* In2Si2S3O3 (P1), +2% uniaxial strain along [001]: HSE06 computed energy band gap 2.71 eV
* triclinic Cs2SeSO5 (P1, No. 1): r2SCAN ΔEf -1.50 eV per atom
* tetragonal Hf3Zn2Sn (P4/mmm, No. 123): PBEsol lowest ω_opt(Γ) (< 0 if imaginary) 43.92 cm^-1, phonon-limited in-plane resistivity ρab at 300 K 31.60 μΩ·cm, phonon-limited electrical resistivity ρc at 300 K 93.90 μΩ·cm, electron-phonon interaction constant lambda 0.514, electron mean free path at 300 K 3.518 nm
* orthorhombic Al2PNbO8 (Cmmm, No. 65): r2SCAN+D3(BJ) mean atomic volume 9.0 A^3/atom
* cubic MgLu3N (Pm-3m, No. 221): r2SCAN mean atomic volume 21.1 A^3/atom
* orthorhombic silver copper sulfide (Cmcm, No. 63): N12 mean atomic volume 17.9 A^3/atom; vs experiment: volume 18.00 Å³/atom (diffraction)
* orthorhombic Nb2Ni3 (Immm, No. 71): MACE-MPA-0 (machine-learned potential) ΔEf -0.18 eV per atom
* cubic Sr7MgSi4 (P-43m, No. 215): HSE06 (remark: doubtful: it includes the strain energy of another functional's geometry) ΔEf -0.32 eV per atom
* ScHf4Ti (Amm2): PET-OMat-S (machine-learned potential) lowest ω_opt(Γ) (< 0 if imaginary) 85.95 cm^-1
* monoclinic Ta2NbC2N (Cm, No. 8): r2SCAN electronic density of states near the Fermi level (within about 0.4 eV) 0.582 states/eV per atom, highest Γ-point phonon frequency of the simulation cell 610.9 cm^-1, energy of mixing ΔE_mix (reference states: Ta2NbN3 and Ta2NbC3, both in space group Amm2) -18.52 meV atom⁻¹
* cubic barium zirconate (Pm-3m, No. 221): HSE12 mean atomic volume 14.7 A^3/atom; vs experiment: volume 14.73 Å³/atom (diffraction)
* trigonal KSrRhF6 (P312, No. 149): LDA computed energy band gap 1.85 eV